## Ga2SiO5 (space group Cmc21)
r2SCAN results
E_form: -2.35 eV atom⁻¹

## α-MnSe (space group No. 225)
r2SCAN+rVV10 results
E_form: -0.90 eV atom⁻¹
measured: formation enthalpy = -178 kJ/mol

## rhombohedral HgSi6O12 (space group No. 148)
r2SCAN results
E_form: -2.83 eV atom⁻¹

## Nb3Pd8In7 (space group P4/mmm)
r2SCAN results
E_form: -0.48 eV atom⁻¹

## orthorhombic LiYGe (space group No. 62)
r2SCAN results
E_form: -0.64 eV atom⁻¹

## BeO (space group P63/mmc)
r2SCAN results
E_form: -2.85 eV atom⁻¹
measured: BeO (P63mc): formation enthalpy = -610.9 kJ/mol (298 K)

## orthorhombic V3Ga2Al7 (space group No. 69)
r2SCAN results
E_form: -0.30 eV atom⁻¹

## orthorhombic KNaRhH5 (space group No. 38)
r2SCAN results
E_form: -0.33 eV atom⁻¹

## In2TaMoS4 (space group P-6m2)
rev-vdW-DF2 results
E_form: -0.79 eV atom⁻¹

## monoclinic BaGa2O4 (space group No. 8)
HSE06 results
E_form: -2.24 eV atom⁻¹

## monoclinic ordered Cs0.5K0.5Sn (space group No. 15)
r2SCAN+rVV10 results
E_form: -0.39 eV atom⁻¹

## monoclinic BS (space group No. 12)
r2SCAN+rVV10 results
E_form: -0.49 eV atom⁻¹

## full-Heusler LuNi2Sn
r2SCAN+rVV10 results
E_form: -0.51 eV atom⁻¹

## orthorhombic Fe4O5 (space group No. 63)
r2SCAN+U results
E_form: -1.54 eV atom⁻¹

## monoclinic MoTeO5 (space group No. 4)
r2SCAN+rVV10 results
E_form: -1.66 eV atom⁻¹

## orthorhombic Ca3SnN (space group No. 62)
r2SCAN+rVV10 results
E_form: -0.96 eV atom⁻¹

## orthorhombic CaZn2AsP (space group No. 62)
r2SCAN results
E_form: -0.74 eV atom⁻¹

## trigonal LiAcSbH (space group No. 156)
HSE06 results
E_form: -1.05 eV atom⁻¹

## rhombohedral MgBr2 (space group No. 166)
r2SCAN+rVV10 results
E_form: -1.71 eV atom⁻¹
measured: MgBr2 (P-3m1): formation enthalpy = -524.2 kJ/mol (powder, 298 K, solution calorimetry)

## orthorhombic K2SrO2 (space group No. 72)
HSE06 results
E_form: -1.60 eV atom⁻¹

## cubic Cs3AlF6 (space group No. 225)
r2SCAN results
E_form: -3.41 eV atom⁻¹

## hexagonal MgRh6P4 (space group No. 187)
r2SCAN results
E_form: -0.81 eV atom⁻¹

## Li2GeTeO6 (space group R3)
HSE06 results
E_form: -1.55 eV atom⁻¹

## ThBiAs (space group I4/mmm)
r2SCAN+rVV10 results
E_form: -1.03 eV atom⁻¹

## rhombohedral KHS (space group No. 160)
r2SCAN results
E_form: -0.91 eV atom⁻¹
measured: KHS (R-3m): formation enthalpy = -63.2 kcal/mol (298 K)

## monoclinic Li2TeO3 (space group No. 14)
r2SCAN+rVV10 results
E_form: -1.74 eV atom⁻¹

## orthorhombic KPdTlAs2 (space group No. 63)
r2SCAN+rVV10 results
E_form: -0.37 eV atom⁻¹

## KCuH2 (space group I-42d)
r2SCAN results
E_form: -0.15 eV atom⁻¹

## orthorhombic HfTaTc (space group No. 63)
PBEsol results
E_form: -0.35 eV atom⁻¹

## CuNb3O8 (space group P21/c)
r2SCAN+rVV10 results
E_form: -2.62 eV atom⁻¹

## trigonal Ra2CuSe (space group No. 156)
r2SCAN results
E_form: -1.04 eV atom⁻¹

## tetragonal AgHg2AsI2 (space group No. 122)
r2SCAN+rVV10 results
E_form: -0.19 eV atom⁻¹